Simulation summary

At the HSE level, CdZnIn4O8 (R3m) shows a mean atomic volume of 13.2 Å3/atom.

According to GGA-PBEsol, Cs$_{2}$RuClBr$_{5}$ (I4mm, No. 107) has a formation enthalpy of -1.19 eV atom⁻¹.

According to MS-B86bl, ordered Sc$_{0.5}$In$_{0.5}$N (P3m1, No. 156) (uniaxial [1$\bar{1}$00] strain of -3%) has a mean atomic volume of 15.2 Å3/atom.

According to GGA-PBEsol, ordered Sc$_{0.6}$In$_{0.4}$N (Immm, No. 71) (remark: doubtful) has an electron effective mass m* of 0.46 mₑ.

According to GAM, K$_{3}$HCl$_{2}$ (P$\bar{3}$m1, No. 164) has an electron effective mass m* of 0.49 mₑ.

At the MS2 level, BaAgBiSe$_{3}$ (P2$_{1}$/m, No. 11) shows a computed band-gap energy of 0.99 eV.

At the r²SCAN level, LaLuY$_{2}$O$_{6}$ (Pm, No. 6) (uniaxial [100] strain of +0.5%) shows a static dielectric constant of 20.4.

According to r2SCAN+SOC, Sn$_{3}$Te$_{2}$Se (R32, No. 155) has a mean atomic volume of 30.6 Å3/atom.

At the LDA+U level, delafossite copper aluminum oxide (R$\bar{3}$m, No. 166) shows a computed band-gap energy of 2.22 eV.

According to LAK, NbCrN (P4/nmm) (+1.5% shear strain between [100] and [001]) has a DOS within ~0.2 eV of E$_{F}$ of 0.366 states/eV per atom.

At the SevenNet-l3i5 (machine-learned potential) level, LaCu2BiO2S2 (P4mm) shows a lowest zone-center optical phonon frequency (negative if imaginary) of 37.95 cm^-1.

According to r²SCAN, Ag$_{2}$Sn (C2/c, No. 15) has a formation enthalpy of 0.07 eV atom⁻¹.

According to AK13, ZrTi$_{2}$O$_{6}$ (Cm, No. 8) (pressure: 10 GPa) has a direction-averaged optical dielectric constant of 5.480 and an orientationally averaged refractive index in the long-wavelength limit of 2.341.

According to HSE, BVO4 (I-4) has a computed band-gap energy of 4.60 eV.

According to GGA-PBEsol, Ni$_{6}$BiSb (Cmmm, No. 65) has a mean atomic volume of 12.9 Å3/atom.

According to r²SCAN, SC16 GaAs (Pa-3) (+0.75% biaxial strain in the (111) plane) has a lattice parameter a of 6.987 Å, a D$_{calc}$ of 5.633 g/cm³, an average nearest-neighbor distance of 2.417 Å, a shortest Ga–neighbor distance in the first coordination shell of 2.414 Å, a longest center-to-vertex distance in the Ga coordination polyhedron of 2.527 Å and a (111) out-of-plane strain of -0.397 %. Experimentally, unstrained GaAs (cubic, F-43m) has a density of 5.32 g/cm³ (298 K).

At the HSE level, ordered Na$_{2}$Se$_{0.25}$S$_{0.75}$ (Pm$\bar{3}$m, No. 221) (remark: doubtful: it includes the strain energy of another functional's geometry) shows an E$_{mix}$ (ref. Na$_{2}$S and Na$_{2}$Se, both Fm$\bar{3}$m) of 3.606 meV/atom.

According to HSE, CsKNb$_{2}$O$_{6}$ (R3m, No. 160) has a mean atomic volume of 14.1 Å3/atom.

At the PBE0 level, Sc$_{2}$SiGeSe$_{6}$ (R3, No. 146) ((0001)-plane biaxial strain: -4.5%) shows a computed direct gap E$_{g}$,dir of 2.698 eV.

According to AK13, BaB$_{2}$HfO$_{6}$ (R$\bar{3}$, No. 148) (uniaxial [11$\bar{2}$0] strain of +1%) has a computed band-gap energy of 5.70 eV.

According to GW (G0W0@HSE06), Cs$_{2}$AgTlF$_{6}$ (Fm$\bar{3}$m, No. 225) has a computed band-gap energy of 3.72 eV.

According to PET-OMat-S (machine-learned potential), orthorhombic NiBaO₂ (Cmcm, No. 63) has a mean atomic volume of 16.3 Å3/atom. Experimentally, it has a volume of 15.66 Å³/atom (diffraction).

According to HISS, ordered AgI$_{0.75}$Br$_{0.25}$ (I$\bar{4}$2m, No. 121) has a computed band-gap energy of 2.91 eV.

According to GGA-PBEsol, BaMgOS (P6$_{3}$mc, No. 186) has a bulk modulus B of 59 GPa.

According to SevenNet-l3i5 (machine-learned potential), ScNi2Pb (Fm-3m) has a formation enthalpy of -0.34 eV atom⁻¹.

At the DFT-LDA level, Ta2Ru3 (Fmmm) shows a DOS within ~0.4 eV of E$_{F}$ of 0.686 states/eV per atom.

According to DFT-LDA, MgAgCl$_{3}$ (R$\bar{3}$, No. 148) has a mean atomic volume of 20.5 Å3/atom.

At the r²SCAN level, B$_{3}$As$_{2}$Sb (Imm2, No. 44) ((010)-plane biaxial strain: -1.2%) shows a computed band-gap energy of 0.83 eV.

According to GGA-PBEsol, CuIn3Sb2Te2 (P-4m2) (-3% uniaxial strain along [100], other dimensions held) has a computed band-gap energy of 0.00 eV.

At the N12 level, Fe2As (P4/nmm) (remark: doubtful: it relaxed to a cell whose proportions differ from the given one's by over 8%) shows a DOS within ~0.4 eV of E$_{F}$ of 1.057 states/eV per atom, an electron spin polarization in an energy window around E$_{F}$ of -56.14 % and a maximum site-projected spin moment of 1.503 Bohr magnetons. Experiment gives it an ordered moment of 1.28 μB (for Fe, 290 K, Fe I site).

According to DFT-LDA, Cs2Cd2BrCl5 (Cm) has a mean atomic volume of 27.6 Å3/atom.

At the HSE level, La$_{2}$O$_{3}$ (lanthanum oxide) (R$\bar{3}$, No. 148) shows a computed direct gap E$_{g}$,dir of 5.156 eV. Experiment gives La2O3 (C-form, Ia-3) an optical gap of 5.6 eV (film, onset of strong absorption, UV absorption edge).